At the PBEsol level, CdSiN2 [I-42d] (+2.4% (001) biaxial strain) shows a mean atomic volume of 11.9 Å3/atom. At the revTPSS level, Fe5Cr3 [Cmmm] (remark: doubtful) shows a mean atomic volume of 10.7 Å3/atom. At the PET-OMat-S+D3(BJ) (machine-learned potential) level, BiCuSeTe [R-3m] shows a mean atomic volume of 25.9 Å3/atom. According to PBEsol, Rh3Ni3Ag2Al8 [P4/mmm] has a mean atomic volume of 13.3 Å3/atom. According to rVV10, C6H9GaF3NO [P21/c] has a mean atomic volume of 9.7 Å3/atom. At the r2SCAN level, TlAu4Ca5 [P4/mmm] shows a mean atomic volume of 24.6 Å3/atom. At the r2SCAN level, Bi3Cd4Cs [P4/mmm] (uniaxial strain ε = +2.4% along [110]) shows a mean atomic volume of 34.5 Å3/atom. According to HSE06, Bi2In3AgAu3 [C2221] has a mean atomic volume of 25.2 Å3/atom. According to PBEsol, Ti4RuFe3 [P4/mmm] has a mean atomic volume of 12.8 Å3/atom. According to SevenNet-l3i5 (machine-learned potential), YIrAl [P-62m] has a mean atomic volume of 19.4 Å3/atom. At the PBEsol level, In4LiY5 [P4/mmm] (uniaxial strain ε = +0.8% along [100]) shows a mean atomic volume of 25.2 Å3/atom. At the PET-MAD-S 1.6 (machine-learned potential) level, Cs2Te5 [C2/m] shows a mean atomic volume of 43.1 Å3/atom. According to HSE06, LuVPO [Pmma] (+2% biaxial strain in the (100) plane) has a mean atomic volume of 17.7 Å3/atom. At the PET-OMat-S (machine-learned potential) level, Pu2C3-type yttrium sesquicarbide shows a mean atomic volume of 14.0 Å3/atom. According to LDA, HfSeTe [P3m1] has a mean atomic volume of 25.6 Å3/atom. At the MACE-MPA-0 (machine-learned potential) level, Ir2FeCr [Pmmm] (+2% (001) biaxial strain) shows a mean atomic volume of 13.7 Å3/atom. At the MACE-MPA-0 (machine-learned potential) level, AuSi2 [Pbca] shows a mean atomic volume of 17.6 Å3/atom. At the OFR2 level, Ir2Co3Ag [P3m1] shows a mean atomic volume of 13.0 Å3/atom. According to PBEsol, TiSiC2 [R3m] has a mean atomic volume of 11.6 Å3/atom. At the EAM (force field) level, Cu4Au5Pd [Cmmm] shows a mean atomic volume of 14.7 Å3/atom. According to HSE06, SrCa4MgS6 [C2/m] has a mean atomic volume of 23.0 Å3/atom. According to SevenNet-l3i5 (machine-learned potential), CaHfPb2O6 [F-43m] has a mean atomic volume of 14.7 Å3/atom. At the PBEsol level, wurtzite indium antimonide [P63mc] (uniaxial strain ε = -2.4% along [0001]) shows a mean atomic volume of 34.2 Å3/atom. As measured, unstrained InSb (F-43m) has a volume of 33.85 Å³/atom (diffraction). At the HSE06 level, ScYCSe [P63mc] shows a mean atomic volume of 18.2 Å3/atom. At the PBEsol level, BeRb4AsP [R3m] shows a mean atomic volume of 36.2 Å3/atom. At the HSE12s level, Ga3CoSc3Ge2 [P-62m] (uniaxial strain ε = +1.5% along [1-100]) shows a mean atomic volume of 16.8 Å3/atom. According to PBEsol, Co2WTi3Ge3 [Amm2] has a mean atomic volume of 14.0 Å3/atom. According to PBEsol, GeTeF6 [R-3] (at 5 GPa) has a mean atomic volume of 14.1 Å3/atom. At the PBEsol level, ZnDySi [P-6m2] shows a mean atomic volume of 19.2 Å3/atom. According to PET-OMat-S (machine-learned potential), bcc strontium has a mean atomic volume of 53.8 Å3/atom. Experiment gives Sr (Fm-3m) a volume of 56.32 Å³/atom (diffraction). At the PBEsol level, MoGd2O6 [I-42m] (at 4 GPa) shows a mean atomic volume of 14.1 Å3/atom. At the r2SCAN level, ordered Hg0.5Zn0.5Se [R3m] shows a mean atomic volume of 26.0 Å3/atom.